formula & space group & case & theory & remark & result & measured \\
\hline
germanium carbide & R3m & on the lattice of SiC & HSE06 & - & theoretical E$_{g}$ 3.00 eV & - \\
Ag$_{2}$Al & Cmcm & - & HSE06 & - & elastic Debye temperature θ$_{D}$ 200.3 K & - \\
Ru$_{5}$Ge & Cmmm & - & PET-OMat-S (machine-learned potential) & - & average volume per atom 14.1 Å³/atom & - \\
Hf$_{2}$OCl$_{5}$ & I4/mmm & +2% biaxial strain in the (001) plane & r²SCAN & doubtful & E$_{strain}$ 9.638 meV atom⁻¹ & - \\
MgW$_{5}$Se$_{8}$ & F-43m & - & PBEsol & - & enthalpy of formation -0.01 eV per atom & - \\
Au$_{3}$Sn & Fm-3m & - & PBEsol & - & density of states within about 0.2 eV of the Fermi energy 0.206 states/eV per atom; single-crystal elastic constant C11 115.3 GPa; single-crystal elastic constant C12 127.8 GPa; single-crystal elastic constant C44 23.57 GPa & - \\
Ga$_{5}$As$_{2}$Sb$_{3}$ & R-3m & on the lattice of In5As2Sb3 & r²SCAN & - & density of states within about 0.2 eV of the Fermi energy 0.564 states/eV per atom & - \\
MgCdSe$_{2}$ & I-42d & - & PBEsol & - & average volume per atom 27.1 Å³/atom & - \\
aluminum phosphide & P6$_{3}$/mmc & - & HSE06 & - & average volume per atom 19.6 Å³/atom & - \\
UO3 & P212121 & - & MGGAC & - & theoretical smallest direct gap 2.380 eV & UO3 (P21): band gap 2.17 eV (experimental value quoted from Idriss) \\
C$_{13}$H$_{6}$Se$_{12}$ & P-1 & on the lattice of C13H6S12 & HSE06+D3(BJ) & doubtful & theoretical E$_{g}$ 0.51 eV & - \\
Al$_{4}$GaP$_{3}$As$_{2}$ & Cm & - & TASK & - & theoretical E$_{g}$ 2.11 eV & - \\
CsMg$_{3}$ZnPAs$_{2}$ & Pmm2 & -1% biaxial strain in the (010) plane & MACE-MPA-0+D3(BJ) (machine-learned potential) & - & average volume per atom 23.7 Å³/atom & - \\
VPtSe2Te2 & - & isolated sheet, with the lattice vectors of TaPtSe2Te2 & PBEsol & doubtful & work function 4.45 eV & - \\
NbSnSe$_{4}$ & - & two-dimensional crystal, +3% biaxial strain in its plane & PBEsol & - & work function 5.55 eV & - \\
Zr5IrGa2 & I4/mmm & - & r²SCAN & - & bulk modulus 125 GPa & - \\